Calculated properties

At the DFT (PBE) level, CuPt-type In₀.₅Al₀.₅P shows a density of 3.597 g/cm³, a mean distance to the nearest neighbour of 2.428 Å, a lattice constant a of 4.049 Å, a lattice constant c of 19.88 Å and a mean distance from the In site to its 4 nearest neighbours of 2.540 Å.

At the r2SCAN meta-GGA level, GeSi3O8 [C2] shows an electron effective mass of 0.57 electron masses.

According to DFT (PBEsol), hexagonal MoRuSi [P-62m] has a lowest optical phonon at the zone centre (negative if imaginary) of 95.62 cm⁻¹.

According to DFT-LDA, hexagonal ordered LaI₁.₅Br₁.₅ [P-6] has an electron effective mass of 1.63 electron masses.

At the DFT (PBE) level, tetragonal PbZrO₃ [I4/mcm] shows a density of 7.966 g/cm³, a mean distance to the nearest neighbour of 2.223 Å, a lattice constant a of 5.851 Å, a lattice constant c of 8.437 Å and a mean distance from the Pb site to its 12 nearest neighbours of 2.956 Å. As measured, PbZrO3 (Pbam) has a density of 8.3 g/cm³.

At the DFT (PBE) level, orthorhombic Ba₄MgZnAs₄ [I222] shows a lattice constant a of 6.677 Å, a lattice constant b of 7.067 Å, a lattice constant c of 13.60 Å, a density of 4.860 g/cm³, a mean distance to the nearest neighbour of 2.927 Å and a shortest distance from As to its first shell of neighbours of 2.642 Å.

At the DFT (PBEsol) level, GaScN2 [P-4m2] (remark: without LO-TO splitting) shows a highest zone-center phonon of 640 cm⁻¹.

At the PBE+D3(BJ) level, tetragonal NaS₂ [I-42d] shows a volume of 21.4 Å³ per atom. In experiments on it, the volume is 22.62 Å³/atom (diffraction).

At the DFT-LDA level, HfTaN [Pm] (Pm order with 50% unlike pairs) (remark: doubtful: it includes the strain energy of another functional's geometry) shows a formation energy of -1.40 eV per atom.

According to r2SCAN meta-GGA, rhombohedral BaMn₃O₄ [R-3c] has a largest spin moment on one atom of 4.330 μB.

At the r2SCAN meta-GGA level, orthorhombic NaMgF₃ [Pnma] (under biaxial strain of +0.75% in the (001) plane) shows a volume of 11.2 Å³ per atom. In the lab, unstrained NaMgF3 (Pnma) shows a volume of 11.17 Å³/atom (125 K, diffraction).

At the PET-OMat-S (machine-learned potential) level, monoclinic CSi₃ [P2₁/m] shows a volume of 15.2 Å³ per atom.

At the r2SCAN meta-GGA level, trigonal SrBa₂F₆ [P-3m1] (remark: doubtful) shows a hole mass (harmonic mean over directions) of 5.834 m_e.

According to DFT (PBE), YIn2GaAs4 [Pmm2] has a density of 6.149 g/cm³, a mean distance to the nearest neighbour of 2.803 Å, a lattice constant a of 4.051 Å, a lattice constant b of 5.696 Å, a lattice constant c of 8.051 Å and a mean distance from the As site to its 6 nearest neighbours of 2.862 Å.

According to Stillinger-Weber (force field), trigonal Cd₃HgSe₂Te₂ [P3m1] has a lowest optical phonon at the zone centre (negative if imaginary) of 34.14 cm⁻¹.

According to r2SCAN meta-GGA, a nanosheet of Bi₂PCl₂I has an ionization energy of 5.22 eV.